Calculated properties

Q: What does DFT-HSE06 give for BeHg₃Te₄ in P3m1?
A: The theoretical bandgap energy is 0.4 eV.

Task: estimate the DFT-r2SCAN result for ZnAg₃Zr₄Bi₄ in I4mm.
Answer: average volume per atom 24 Å³/atom

Q: What does DFT-PBEsol give for NaLaVO₄ in P4/nmm (-0.75% uniaxial strain parallel to [001]) (remark: not the ground state)?
A: The N(E) within ~0.4 eV of EF is 0.462 states/eV per atom, the spin polarization P close to the Fermi level is 66.89 %, the maximum atom-resolved spin moment is 0.557 μ_B, the strain-induced change in total energy is 0.177 meV per atom and the uniaxial stress σ (positive in tension) is -0.643 GPa.

Q: What does HISS+SOC give for LaPtNiAl in R3m?
A: The N(E) within ~0.2 eV of EF is 0.445 states/eV per atom and the average Fermi velocity is 5.460 10⁵ m/s.

Q: What does AM05 give for Cd₃Hg₂S₄Te in R3m?
A: The Voigt–Reuss–Hill shear modulus is 12.58 GPa, the polycrystalline Young's modulus (Hill) is 34.98 GPa, the elastic stiffness c11 is 78.15 GPa, the elastic stiffness c12 is 42.55 GPa, the elastic stiffness c13 is 38.15 GPa and the elastic stiffness c33 is 85.68 GPa.

Task: estimate the DFT-PBEsol result for BePbPAs in I2₁2₁2₁.
Answer: θD from the mean sound velocity 295.3 K

Task: estimate the DFT-HSE06 result for IrGe₂ in Pnnm.
Answer: average volume per atom 17 Å³/atom

Task: estimate the DFT-r2SCAN result for HfNbC2 in P-6m2.
Answer: ρ_calc 8.829 g/cm3, mean nearest-neighbour (NN) spacing 2.175 Å, a-axis lattice constant 3.768 Å, lattice constant c 4.519 Å and average of the 5 shortest interatomic distances from the Hf site 2.209 Å

Q: What does DFT-HSE06 give for Sr₄MgTe₅ in R3̄m (cell parameters taken from Ca₄MgTe₅)?
A: The theoretical bandgap energy is 2.0 eV.

Task: estimate the DFT-PBEsol result for TiAl₂ in P2₁/m (remark: doubtful: it relaxed to a cell whose proportions differ from the given one's by over 8%).
Answer: electron-phonon coupling constant λ 0.421 and mean free path le of conduction electrons at 300 K 4.757 nm

Task: estimate the DFT (LDA) result for NbIrSi in F4̄3m.
Answer: mh* (harmonic average over directions) 0.359 m_0, Voigt–Reuss–Hill shear modulus 88.70 GPa, polycrystalline Young's modulus (Hill) 235.5 GPa, elastic stiffness c11 316.0 GPa and elastic stiffness c12 182.9 GPa

Task: estimate the OFR2 result for MoP in P-6m2.
Answer: N(E) within ~0.4 eV of EF 0.412 states/eV per atom

Q: What does SevenNet-0 (machine-learned potential) give for LaRu₂GeP in I4mm (under biaxial strain of -1% in the (001) plane)?
A: The strain-induced change in total energy is 2.339 meV per atom and the mean in-plane stress σ∥ (positive = tensile) is -2.034 GPa.

Task: estimate the PET-OMat-S+D3(BJ) (machine-learned potential) result for AgCuAl₂S₄ in I4̄2m.
Answer: E_f -0.8 eV per atom

Q: What does DFT-r2SCAN give for W₃Cr₅ in P4/mmm (cell parameters taken from V₃Cr₅)?
A: The mean nearest-neighbour (NN) spacing is 2.470 Å and the average of the 8 shortest interatomic distances from the W site is 2.518 Å.

Q: What does DFT-r2SCAN give for Y₂HfO₃ in I4/mmm (cell parameters taken from Y₂HfN₃) (remark: doubtful: two programs disagree under PBEsol)?
A: The Drude plasma frequency for light polarized along c is 2.493 eV.

Q: What does DFT-HSE06 give for Ti2GaAl3 in R-3m?
A: The theoretical bandgap energy is 0.0 eV.

Q: What does SCAN give for BaSr2CaTe4 in Cmmm?
A: The theoretical min. direct gap is 1.983 eV.

Q: What does DFT-PBEsol give for Ga₅P₄Sb in I4̄?
A: The E_f is -0.3 eV per atom.

Q: What does DFT-r2SCAN give for CuNiSb in P4/nmm?
A: The average volume per atom is 15 Å³/atom.

Q: What does DFT-r2SCAN give for ScHgZnAl in F4̄3m?
A: The average volume per atom is 18 Å³/atom.

Q: What does DFT-PBEsol give for CaZnSe2 in R-3m?
A: The elastic stiffness c13 is 42.12 GPa, the elastic stiffness c33 is 109.2 GPa, the elastic stiffness c44 is 24.64 GPa, the ν (Hill average) is 0.342, the longitudinal wave velocity of the polycrystalline aggregate is 4.335 km/s and the polycrystalline transverse sound velocity is 2.126 km/s.

Q: What does DFT-r2SCAN give for Ca3MgPAsI2 in Pm (remark: without LO-TO splitting)?
A: The highest Γ-point phonon frequency is 300 cm⁻¹.

Q: What does DD-r2SCANH give for antimony mononitride in C2/m?
A: The theoretical min. direct gap is 2.570 eV.

Q: What does rSCAN give for B2 PdCu?
A: The average volume per atom is 13 Å³/atom.
Experimentally, it has a volume of 13.34 Å³/atom (diffraction).

Q: What does LAK give for VSiC₂ in Pmn2₁ (remark: doubtful: a missing or small moment may come from starting with too little spin, or none)?
A: The N(E) within ~0.2 eV of EF is 0.569 states/eV per atom.

Q: What does rVV10 give for SrGe₂Br₆ in C2/m?
A: The CBM effective mass is 0.59 m_0.

Task: estimate the DFT-PBEsol result for BiNbO4 in Cmc21 (+2.25% uniaxial strain along [010], other dimensions held).
Answer: lowest Γ-point phonon frequency excluding acoustic modes (imaginary reported as negative) -96.36 cm⁻¹, direction-averaged optical dielectric constant 6.526 and zero-frequency electronic refractive index (directional average) 2.555

Task: estimate the DFT-r2SCAN result for Sc3Al3P2O6 in C2/m.
Answer: E_f -2.6 eV per atom

Task: estimate the r2SCAN+SOC result for Mg₂Cu₂Al in Immm.
Answer: E_f -0.2 eV per atom

Q: What does PET-OMat-S (machine-learned potential) give for NbW₂Si₆ in C222?
A: The bulk elastic modulus is 201 GPa.

Q: What does DFT-r2SCAN give for Zr₂CuHg in P4/mmm?
A: The N(E) within ~0.2 eV of EF is 1.075 states/eV per atom and the average Fermi velocity is 3.782 10⁵ m/s.